Calculations on Ti4Si3Ge (Fmmm) with r2SCAN yield a lattice constant a of 7.289 Å, a lattice constant b of 7.584 Å, a lattice constant c of 8.593 Å, a density of 4.871 g/cm³, a mean distance to the nearest neighbour of 2.630 Å and a shortest distance from Ge to its first shell of neighbours of 2.630 Å.
Calculations on MnNi3O4 (P2/m) (+1% equibiaxial strain in (001)) with rigid-ion Morse (force field) yield a volume of 9.7 Å³/atom.
Calculations on gray tin (elemental tin) with optB88-vdW yield a volume of 36.5 Å³/atom. Experimentally, it has a volume of 34.19 Å³/atom (diffraction).
With rVV10, we obtain for ReMoS2Te2 (P3m1) a density of 7.587 g/cm³, a mean distance to the nearest neighbour of 2.550 Å, a lattice constant a of 3.385 Å, a lattice constant c of 13.26 Å and a mean distance from the Re site to its 6 nearest neighbours of 2.610 Å.
Calculations on TiSn2S5Se (P3m1) (at the lattice parameters of HfSn2S5Se) with PBE+D3(BJ) (remark: doubtful: the gap is so narrow that the bands may be inverted) yield a hole mass (harmonic mean over directions) of 0.749 m_e.
With PBE, we obtain for LaIr3GeSi (P6/mmm) ((0001) biaxial strain, ε∥ = -4.5%, ε⊥ = 0) (remark: doubtful) a density of states within about 0.4 eV of the Fermi level of 0.289 states/eV per atom.
Calculations on antiperovskite Fe2Ni2N (P4/mmm) with MACE-MPA-0 (machine-learned potential) yield a formation energy of 0.05 eV/atom.
Calculations on a sheet of CdTeMoO6 with r2SCAN yield a lattice constant a of 5.278 Å, a mean distance to the nearest neighbour of 1.864 Å and a height between the outermost atoms of 7.816 Å.